| formula | symmetry | system | theory | volume per atom [A^3/atom] | measured |
|---|---|---|---|---|---|
| kesterite Cu2ZnGeTe4 | - | - | HSE06 | 27.5 | - |
| Mg32MnPt16Sn15 | Fmm2 | - | r²SCAN | 19.4 | - |
| 6H-LiBa3Ir2O9 | - | - | PBEsol | 13.4 | volume = 13.80 Å³/atom (diffraction) |
| La2Pt4AlSi3 (lanthanum platinum aluminum silicide) | P-4m2, no. 115 | - | r²SCAN | 18.5 | - |
| Ti3InC (titanium indium carbide) | Cmcm, no. 63 | spin polarisation off | r²SCAN | 15.5 | - |
| Cu8Si (copper silicide) | I4/mmm, no. 139 | - | r2SCAN+rVV10 | 11.4 | - |
| Bi8Se3 | R-3m | - | r2SCAN+rVV10 | 32.4 | - |
| Ge2SiO6 | P4_2/mnm, no. 136 | - | HSE06 | 8.7 | - |
| LaAsS | Pnma, no. 62 | - | r²SCAN | 24.1 | - |
| Ca3MnO4 (calcium manganese oxide) | C2/m, no. 12 | - | r2SCAN+U | 13.0 | - |
| Sr10O(PO4)6 | P-6, no. 174 | - | HSE06 | 14.8 | - |
| BeB2C2 | Pmmn | - | HSEsol | 7.6 | - |
| corundum-type Ti2O3 | - | - | r2SCAN+rVV10 | 10.2 | volume = 10.44 Å³/atom (diffraction) |
| Cu7ZnCr8O32 (copper zinc chromium oxide) | P-1, no. 2 | - | r2SCAN+U | 11.8 | - |
| Na24Er7YBr48 (sodium erbium yttrium bromide) | P-1, no. 2 | - | r2SCAN+rVV10 | 28.4 | - |
| CaB2C2 | I4/mcm, no. 140 | - | r2SCAN+rVV10 | 10.5 | - |